{"formula": "AsAuBi", "sg": "P3m1, No. 156", "xc": "SevenNet-l3i5 (machine-learned potential)", "average volume per atom [Å^3/atom]": 25}
{"formula": "CsMnSe2", "sg": "I-4m2, No. 119", "xc": "BEEF-vdW", "average volume per atom [Å^3/atom]": 32}
{"formula": "La2Br4ICl", "sg": "Amm2", "xc": "DFT-HSE06", "remark": "doubtful: it relaxed to a cell whose proportions differ from the given one's by over 8%", "average volume per atom [Å^3/atom]": 37}
{"formula": "ZrSi5C4Ge2", "sg": "P3m1", "xc": "MS1", "average volume per atom [Å^3/atom]": 14}
{"formula": "PbRb2S3SeTh", "sg": "Pm, No. 6", "xc": "DFT-HSE06", "average volume per atom [Å^3/atom]": 31}
{"formula": "Cu6As2O6SeS", "sg": "R3", "xc": "DFT-r2SCAN", "average volume per atom [Å^3/atom]": 18}
{"formula": "CdI2O2Pb2", "sg": "C2/m, No. 12", "xc": "r2SCAN+rVV10", "average volume per atom [Å^3/atom]": 25}
{"formula": "ordered Hg0.75Cd0.25S", "sg": "P-43m, No. 215", "xc": "DFT-PBEsol", "average volume per atom [Å^3/atom]": 25}
{"formula": "Al3CuIr", "sg": "I4mm, No. 107", "xc": "DFT-r2SCAN", "average volume per atom [Å^3/atom]": 14}
{"formula": "AsLaRu2Si", "sg": "I4mm, No. 107", "case": "biaxially strained by -1% in the (001) plane", "xc": "HISS", "average volume per atom [Å^3/atom]": 18}
{"formula": "C54 TiGe2", "sg": "Fddd", "case": "-0.5% biaxial strain in the (001) plane", "xc": "MS-PBEl", "average volume per atom [Å^3/atom]": 16, "measured": "unstrained TiGe2 (Fddd): volume 15.97 Å³/atom (diffraction)"}
{"formula": "Sn2Hg2ZnS5", "sg": "R3m", "xc": "DFT-HSE06", "average volume per atom [Å^3/atom]": 28}
{"formula": "Ca2DyS3", "sg": "P-3m1, No. 164", "xc": "PET-OMat-S (machine-learned potential)", "average volume per atom [Å^3/atom]": 22}
{"formula": "Al2O3S5W2", "sg": "Imm2, No. 44", "xc": "DFT-PBEsol", "average volume per atom [Å^3/atom]": 15}
{"formula": "BaMg2Bi2O8", "sg": "R-3", "xc": "PET-OMat-S+D3(BJ) (machine-learned potential)", "average volume per atom [Å^3/atom]": 15}
{"formula": "Cl6CrCsNa", "sg": "P312, No. 149", "xc": "SevenNet-0 (machine-learned potential)", "average volume per atom [Å^3/atom]": 33}